Calculated properties

Compound & Space group & Case & measured & Method & Remark & Result \\
\hline
MnMgF$_4$ & Cmmm & ε = +3% along [010], all other strain components zero & - & RPBE & - & largest spin moment on one atom 4.682 μB; energy relative to the unstrained cell 5.449 meV/atom; uniaxial stress, positive in tension 4.154 GPa \\
FeYCa$_3$O$_6$ & R$\bar{3}$c & - & - & PBE+U & - & largest spin moment on one atom 4.220 μB \\
Sn$_2$Ga$_3$Fe$_5$ & Cmcm & - & - & PBE & - & largest spin moment on one atom 2.220 μB \\
TlZnGd & P6$_3$/mmc & - & - & PBE+U & - & largest spin moment on one atom 7.251 μB \\
cubic perovskite FeBiO$_3$ & - & - & FeBiO3 (R3c): ordered moment = 3.8 μB (for Fe, approximate) & HSE06 & - & largest spin moment on one atom 3.979 μB \\
cubic ReK$_2$Br$_6$ & Fm$\bar{3}$m & (111) biaxial strain, ε = +1% & - & HSE06@PBE & not the ground state & largest spin moment on one atom 2.211 μB \\
Co$_2$Ta & Fd$\bar{3}$m & fixed HfCo$_2$ cell & - & PBE & - & largest spin moment on one atom 0.485 μB \\
WFe$_6$O$_{12}$ & P1 & - & - & PBE+U & - & largest spin moment on one atom 4.290 μB \\
Ni$_3$TeO$_6$ & R3 & AFM, alternating (10$\bar{1}$0) planes & Ni3TeO6 (R3): ordered moment = 2.03 μB (for Ni, neutron powder diffraction) & PBEsol & - & largest spin moment on one atom 1.446 μB; energy relative to the ferromagnetic start -40.90 meV per Ni atom \\
GaAlNd$_2$O$_6$ & R$\bar{3}$ & (0001) biaxial strain, ε = +3% & - & HSE06 & - & largest spin moment on one atom 2.828 μB \\
Li4V3Mn3O12 & F222 & - & - & r2SCAN & - & largest spin moment on one atom 3.970 μB \\
FeMnNaF$_6$ & P321 & - & ordered moment = 4.7 μB (for Mn, 2 K, neutron powder diffraction) & r2SCAN & - & largest spin moment on one atom 4.580 μB \\
MnPO$_3$ & C2/m & - & - & rSCAN & - & largest spin moment on one atom 4.250 μB \\
CuNa$_4$O$_3$ & Cc & - & - & PBEsol0 & - & largest spin moment on one atom 0.589 μB \\
FeNaCs$_2$F$_6$ & Fm$\bar{3}$m & - & - & PBE & - & largest spin moment on one atom 4.530 μB \\
MoLiP$_2$O$_8$ & P2$_1$/c & uniaxial [100] strain of -1.5% & - & PBE & - & largest spin moment on one atom 0.851 μB; energy relative to the unstrained cell 1.316 meV/atom; uniaxial stress, positive in tension -1.983 GPa \\
Zn$_3$Ni$_3$FeO$_8$ & R$\bar{3}$m & - & - & r2SCAN & - & largest spin moment on one atom 3.600 μB \\
Bi2RuFeO6 & R3 & - & - & WC & - & largest spin moment on one atom 3.539 μB \\
AuCrNa$_4$O$_5$ & Cmcm & - & - & r2SCAN & - & largest spin moment on one atom 2.790 μB \\
OsMnMg$_2$O$_6$ & P2$_1$/c & - & - & PBE+U & - & largest spin moment on one atom 4.020 μB \\
VTe$_2$ & - & 2D sheet & - & r2SCAN & - & largest spin moment on one atom 1.259 μB \\
YGd$_3$O$_6$ & R$\bar{3}$ & - & - & PBE+U & - & largest spin moment on one atom 6.840 μB \\
MoMnPb$_2$O$_6$ & C2/m & - & - & PBE+U & - & largest spin moment on one atom 4.590 μB \\
MnNaH$_3$ & Pm$\bar{3}$m & (111) plane strained biaxially by +1.5%, remaining dimensions unchanged & - & MS2 & not the ground state & largest spin moment on one atom 4.014 μB \\